Simulation summary

Calculations on MnBa2H7 (Cm) with HISS+SOC (remark: without LO-TO splitting) yield a highest zone-center phonon frequency of 1936 cm-1. Calculations on CuZr2As4 (P-4m2) (biaxial ε_∥ = +1.5%, (001) plane) with DFT-r2SCAN (remark: without LO-TO splitting) yield a highest zone-center phonon frequency of 229 cm-1. Calculations on NiPdP (P-62m) (lattice fixed to that of PdNiAs) with MACE-MPA-0 (machine-learned potential) (remark: without LO-TO splitting) yield a highest zone-center phonon frequency of 281 cm-1. Calculations on Co2BaGe2 (I4/mmm) with DFT-r2SCAN (remark: without LO-TO splitting) yield a highest zone-center phonon frequency of 302 cm-1. With DFT-PBEsol, we obtain for TiPdS2 (P-6m2) (remark: without LO-TO splitting) a highest zone-center phonon frequency of 490 cm-1. With DFT-HSE06, we obtain for cadmium oxide (Fm-3m) (+1.6% equibiaxial strain in (001), other strain components zero) (remark: without LO-TO splitting) a highest zone-center phonon frequency of 250 cm-1. Experiment gives unstrained CdO (rocksalt, Fm-3m) a highest zone-centre phonon of 262 cm⁻¹ (infrared measurements). With SevenNet-0 (machine-learned potential), we obtain for corundum-type V2O3 (R-3c) (+1.6% uniaxial strain along [0001]) (remark: without LO-TO splitting) a highest zone-center phonon frequency of 605 cm-1. With vdW-DF-cx, we obtain for calcium hexafluorotitanate (Fm-3m) (remark: without LO-TO splitting) a highest zone-center phonon frequency of 649 cm-1. With DFT-PBEsol, we obtain for PdCs2H4 (P42/mnm) (under uniaxial strain of +1.2% in the [001] direction) (remark: without LO-TO splitting) a highest zone-center phonon frequency of 1866 cm-1. Calculations on BaPtIn5 (P4/mmm) with SG4 (remark: without LO-TO splitting) yield a highest zone-center phonon frequency of 157 cm-1. With SevenNet-l3i5 (machine-learned potential), we obtain for Al2GaZn2 (P-3m1) (remark: without LO-TO splitting) a highest zone-center phonon frequency of 231 cm-1. With PET-OMAD-S (machine-learned potential), we obtain for silicon disulfide (Pna21) (+1.5% equibiaxial strain in (001), other strain components zero) (remark: without LO-TO splitting) a highest zone-center phonon frequency of 557 cm-1. As measured, unstrained SiS2 (bulk chain structure of edge-sharing tetrahedra, Ibam) has a highest zone-centre phonon of 630 cm⁻¹ (Raman).